{"formula": "Ti3VSi8", "sg": "C222", "case": "under biaxial strain of -2% in the (001) plane", "xc": "CHGNet 0.3.0 (machine-learned potential)", "average volume per atom [Å³/atom]": 13.5}
{"formula": "1T-tantalum(IV) sulfide", "case": "under uniaxial strain of -0.5% in the [1-100] direction", "xc": "DFT-LDA", "average volume per atom [Å³/atom]": 17.7, "measured": "unstrained TaS2 (Fmm2): volume = 35.06 Å³/atom (diffraction)"}
{"formula": "Pb2ZrNbO6", "sg": "P4/mmm", "xc": "DFT (PBE)", "average volume per atom [Å³/atom]": 14.2}
{"formula": "ordered Ga0.2Al0.8P", "sg": "Imm2", "xc": "DFT (r2SCAN)", "average volume per atom [Å³/atom]": 20.5}
{"formula": "FeMnSSe", "sg": "R3m", "xc": "MACE-MPA-0 (machine-learned potential)", "average volume per atom [Å³/atom]": 17.5}
{"formula": "AsSbSeTe2", "sg": "R3m", "xc": "r²SCAN+D3(BJ)", "average volume per atom [Å³/atom]": 28.5}
{"formula": "AlBN2", "sg": "Amm2", "case": "at 2 GPa", "xc": "rev-vdW-DF2", "average volume per atom [Å³/atom]": 9.4}
{"formula": "ordered Sn0.6Ge0.4", "sg": "P4/mbm", "case": "under uniaxial strain of -0.5% in the [110] direction", "xc": "revTPSS", "average volume per atom [Å³/atom]": 23.1}
{"formula": "ordered Ge0.25Si0.75C", "sg": "Pmm2", "case": "under biaxial strain of -2% in the (001) plane", "xc": "DFT-LDA", "average volume per atom [Å³/atom]": 10.4}
{"formula": "ordered ZnSe0.5Te0.5", "sg": "P3m1", "case": "under uniaxial strain of -2.4% in the [0001] direction", "xc": "PET-OMat-S+D3(BJ) (machine-learned potential)", "average volume per atom [Å³/atom]": 25.1}
{"formula": "Cu3Ag3Sn2", "sg": "P4mm", "case": "at 5 GPa", "xc": "PET-OMat-S (machine-learned potential)", "average volume per atom [Å³/atom]": 16.3}
{"formula": "YScInN3", "sg": "I4mm", "case": "under biaxial strain of +2% in the (100) plane", "xc": "DFT (PBEsol)", "average volume per atom [Å³/atom]": 13.1}
{"formula": "cobalt monophosphide", "sg": "P6_3/mmc", "xc": "DFT-LDA", "average volume per atom [Å³/atom]": 11.3, "measured": "CoP (Pnma): volume = 11.66 Å³/atom (diffraction)"}
{"formula": "ordered SnS1.5Se0.5", "sg": "Imm2", "case": "under uniaxial strain of -2.4% in the [100] direction", "xc": "DFT (PBEsol)", "average volume per atom [Å³/atom]": 23.5}
{"formula": "hafnium orthosilicate", "sg": "Cmmm", "case": "at 6 GPa", "xc": "DFT (PBE)", "average volume per atom [Å³/atom]": 10.2, "measured": "HfSiO4 (I41/amd) at ambient pressure: volume = 10.73 Å³/atom (diffraction)"}
{"formula": "ordered Sn0.3125Ge0.4375Si0.25", "sg": "P3m1", "xc": "DFT (PBEsol)", "average volume per atom [Å³/atom]": 25.5}
{"formula": "Hf2Ti3CN4", "sg": "R3m", "case": "-3% biaxial strain in the (0001) plane", "xc": "DFT (PBE)", "average volume per atom [Å³/atom]": 10.2}
{"formula": "GeBi2Se2Te2", "sg": "I-4m2", "xc": "DFT (PBE)", "average volume per atom [Å³/atom]": 30.6}
{"formula": "TiZr2O6", "sg": "Immm", "xc": "DFT (r2SCAN)", "average volume per atom [Å³/atom]": 10.4}
{"formula": "TaNbO5", "sg": "Pmc21", "case": "-0.75% biaxial strain in the (001) plane", "xc": "DFT (PBEsol)", "average volume per atom [Å³/atom]": 17.0}
{"formula": "ordered Mg0.5Zn0.5", "sg": "P6_3/mmc", "case": "under biaxial strain of +1% in the (0001) plane", "xc": "CHGNet 0.3.0 (machine-learned potential)", "average volume per atom [Å³/atom]": 18.4}
{"formula": "WSTe", "sg": "R3m", "case": "-0.5% biaxial strain in the (0001) plane", "xc": "PBE+D3(BJ)", "average volume per atom [Å³/atom]": 20.4}
{"formula": "Ba3Hf2SnO9", "sg": "P4/mmm", "xc": "DFT (PBEsol)", "average volume per atom [Å³/atom]": 14.2}
{"formula": "alpha-lead monoxide", "xc": "DFT-LDA", "average volume per atom [Å³/atom]": 18.8, "measured": "volume = 19.83 Å³/atom (295 K, diffraction)"}